Simulation summary

VRh<sub>3</sub> (No. 221), [111] axis strained uniaxially by -0.75%
functional: OFR2
average volume per atom: 13.3 Å3/atom
lab value: unstrained VRh3 (Pm-3m): volume 13.55 Å³/atom (diffraction)

Ti4CuZn (P4/mmm)
functional: OFR2
average volume per atom: 15.4 Å3/atom

BaSr3Mg2As4 (Cm)
functional: r2SCAN
average volume per atom: 29.9 Å3/atom

Ga<sub>3</sub>NAs<sub>2</sub> (No. 156)
functional: PBEsol+D3(BJ)
average volume per atom: 18.5 Å3/atom

CaAgCuSi<sub>2</sub> (No. 119)
functional: HSE06
average volume per atom: 17.8 Å3/atom

ordered Si<sub>0.5</sub>Ge<sub>0.5</sub> (No. 69), biaxially strained by -0.5% in the (001) plane
functional: r2SCAN
average volume per atom: 22.4 Å3/atom

HfZr2O6 (Cm)
functional: r2SCAN
average volume per atom: 13.6 Å3/atom

TiNb<sub>3</sub>C<sub>2</sub>N<sub>2</sub> (No. 123)
functional: r2SCAN
average volume per atom: 10.7 Å3/atom

cubic strontium fluoride
functional: LDA
average volume per atom: 15.1 Å3/atom
lab value: volume 16.26 Å³/atom (diffraction)

ordered ZnS<sub>0.25</sub>Se<sub>0.75</sub> (No. 115)
functional: PET-OMAD-S (machine-learned potential)
average volume per atom: 21.5 Å3/atom

NaIrS<sub>2</sub> (No. 160)
functional: LDA
average volume per atom: 17.4 Å3/atom

Y<sub>2</sub>SiSe (No. 123)
functional: HSE06
average volume per atom: 24.3 Å3/atom

A15 Mo<sub>3</sub>Sn (No. 223)
functional: HISS
average volume per atom: 16.1 Å3/atom

Y<sub>2</sub>In<sub>2</sub>Se<sub>5</sub>S (No. 8)
functional: PET-OMat-S+D3(BJ) (machine-learned potential)
average volume per atom: 27.8 Å3/atom

RbHS (Cmcm), +1% biaxial strain in the (001) plane
functional: SevenNet-l3i5 (machine-learned potential)
average volume per atom: 28.0 Å3/atom

indium monosulfide (No. 166), biaxially strained by -2% in the (0001) plane
functional: PET-OMAD-S+D3(BJ) (machine-learned potential)
average volume per atom: 24.0 Å3/atom
lab value: unstrained InS (Pnnm): volume 23.29 Å³/atom (diffraction)